As measured, UIr2 (Fd-3m) has a volume of 17.64 Å³/atom (diffraction). mBEEF gives UIr2 [Fd-3m] (remark: doubtful) a volume per atom of 16.7 Å^3/atom.